Crystal	Symmetry	Case	Method	Result	experiment
cubic palladium (Pd)	Fm3̄m	(001)-plane biaxial strain: +0.75%	DFT (LDA)	electronic density of states near the Fermi level (within about 0.2 eV) 2.141 states/eV per atom; average band velocity magnitude at EF 2.969 10⁵ m/s; Drude plasma energy ħω_p averaged over directions 7.486 eV; in-plane Drude plasma frequency 7.472 eV; c-axis Drude plasma frequency 7.513 eV; orientation-averaged ρλ product 3.998 10⁻¹⁶ Ω m²	unstrained Pd (Fm-3m): plasma energy 5.67 eV (from infrared Drude fit, optical), plasma energy 5.5 eV, plasma energy 6.5 eV (crystalline, Drude fit)
tetragonal TaTi₂ZrN₄	P4mm	-	DFT (PBEsol)	electronic density of states near the Fermi level (within about 0.2 eV) 0.397 states/eV per atom; Hill shear modulus 168.2 GPa; isotropic Young's modulus in the Voigt–Reuss–Hill (VRH) scheme 424.2 GPa; C11 511.3 GPa; C12 263.9 GPa; C13 128.9 GPa	-
tetragonal Pd₂SrP₂	I4/mmm	-	DFT (r2SCAN)	electronic density of states near the Fermi level (within about 0.2 eV) 0.351 states/eV per atom	-
L12 Rh₃Ti	-	-	WC	electronic density of states near the Fermi level (within about 0.2 eV) 0.912 states/eV per atom; average band velocity magnitude at EF 4.085 10⁵ m/s	-
half-Heusler PtMgSb	-	-	DFT (PBEsol)	electronic density of states near the Fermi level (within about 0.2 eV) 0.411 states/eV per atom; average band velocity magnitude at EF 8.028 10⁵ m/s; Hill shear modulus 37.58 GPa; isotropic Young's modulus in the Voigt–Reuss–Hill (VRH) scheme 100.5 GPa; C11 147.1 GPa; C12 80.13 GPa	-
rock-salt ScN	Fm-3m	+1% uniaxial strain along [001]	DFT (PBEsol)	electronic density of states near the Fermi level (within about 0.2 eV) 0.029 states/eV per atom; elastic strain energy 1.291 meV atom⁻¹; σ_uniaxial (tensile > 0) 3.613 GPa	-
tetragonal TaZrCN	P4/mmm	-	DFT (LDA)	electronic density of states near the Fermi level (within about 0.2 eV) 0.317 states/eV per atom; average band velocity magnitude at EF 8.952 10⁵ m/s; Hill shear modulus 204.7 GPa; isotropic Young's modulus in the Voigt–Reuss–Hill (VRH) scheme 505.6 GPa; C11 593.2 GPa; C12 262.2 GPa	-
cubic AlCu₂Pt	Fm3̄m	-	DFT (PBE)	electronic density of states near the Fermi level (within about 0.2 eV) 0.320 states/eV per atom; average band velocity magnitude at EF 10.22 10⁵ m/s	-
orthorhombic barium monosilicide (BaSi)	Cmcm	-	DFT (PBEsol)	electronic density of states near the Fermi level (within about 0.2 eV) 0.349 states/eV per atom; average band velocity magnitude at EF 3.340 10⁵ m/s; Drude plasma energy ħω_p averaged over directions 2.057 eV; orientation-averaged ρλ product 48.72 10⁻¹⁶ Ω m²	-
B2 rhodium aluminide	-	at a pressure of 1.5 GPa	DFT (PBEsol)	electronic density of states near the Fermi level (within about 0.2 eV) 0.273 states/eV per atom; average band velocity magnitude at EF 5.106 10⁵ m/s; Hill shear modulus 103.0 GPa; isotropic Young's modulus in the Voigt–Reuss–Hill (VRH) scheme 267.4 GPa; C11 325.0 GPa; C12 167.7 GPa	-
WMoC	P3m1	-	DFT (r2SCAN)	electronic density of states near the Fermi level (within about 0.2 eV) 0.453 states/eV per atom; average band velocity magnitude at EF 6.764 10⁵ m/s; Hill shear modulus 162.4 GPa; isotropic Young's modulus in the Voigt–Reuss–Hill (VRH) scheme 414.6 GPa; C11 524.6 GPa; C12 151.1 GPa	-
cubic CuY	Pm3̄m	-	DFT (r2SCAN)	electronic density of states near the Fermi level (within about 0.2 eV) 0.553 states/eV per atom; average band velocity magnitude at EF 6.283 10⁵ m/s; Hill shear modulus 36.79 GPa; isotropic Young's modulus in the Voigt–Reuss–Hill (VRH) scheme 94.91 GPa; C11 123.5 GPa; C12 51.16 GPa	C11 116 GPa, C12 48.4 GPa (300 K, experiment quoted from Morris et al. 2004)